SevenNet-0 (machine-learned potential) run on GeBiSbSe4 (space group I-4m2) finished: volume per atom = 27.7 Å^3/atom
PET-OMAD-S (machine-learned potential) run on Ni5Ge3 (space group C2/c), -1% strain applied along the [001] axis finished: volume per atom = 11.9 Å^3/atom
PET-MAD-S 1.6 (machine-learned potential) run on CoPtO2 (space group R-3m), (0001)-plane biaxial strain: -0.75% finished: volume per atom = 10.1 Å^3/atom
PET-OMat-S (machine-learned potential) run on NbMo2CN2 (space group P-6m2) finished: volume per atom = 10.5 Å^3/atom
DFT (PBE) run on CuRbF3 (space group Pm-3m) finished: volume per atom = 14.2 Å^3/atom
DFT (PBE) run on Ag2O3 (space group Fdd2), +0.8% strain applied along the [001] axis finished: volume per atom = 13.2 Å^3/atom; vs measured: unstrained Ag2O3 (Fdd2): volume 12.36 Å³/atom (diffraction)
DFT (PBEsol) run on Ga2BAs3 (space group P3m1), (0001)-plane biaxial strain: +2% finished: volume per atom = 20.2 Å^3/atom
PET-OMat-S (machine-learned potential) run on Tl2MnCoBr6 (space group P-3m1) finished: volume per atom = 30.7 Å^3/atom
DFT (PBE) run on Sc2YLaO6 (space group Pm) finished: volume per atom = 13.9 Å^3/atom
PET-OMat-S (machine-learned potential) run on Zr2NbWC4 (space group C2/m), +2.4% uniaxial strain along [100] finished: volume per atom = 12.0 Å^3/atom
MACE-MPA-0 (machine-learned potential) run on Rb2Pd3Te4 (space group Fddd) finished: volume per atom = 32.0 Å^3/atom
SevenNet-0 (machine-learned potential) run on Au2GaBC2 (space group P-6m2) finished: volume per atom = 12.5 Å^3/atom
PET-MAD-S 1.6 (machine-learned potential) run on NbW2CN2 (space group Cm), +0.75% biaxial strain in the (001) plane finished: volume per atom = 10.6 Å^3/atom
PBE+D3(BJ) run on ordered In0.75Ga0.25Se0.75S0.25 (space group P3m1), (0001)-plane biaxial strain: +1.2% finished: volume per atom = 27.7 Å^3/atom
PET-OMAD-S (machine-learned potential) run on ScAuSe2 (space group P3m1), (11-20)-plane biaxial strain: -1.2% finished: volume per atom = 24.7 Å^3/atom
DFT (PBE) run on HfFe2O4 (space group Fd-3m) finished: volume per atom = 12.1 Å^3/atom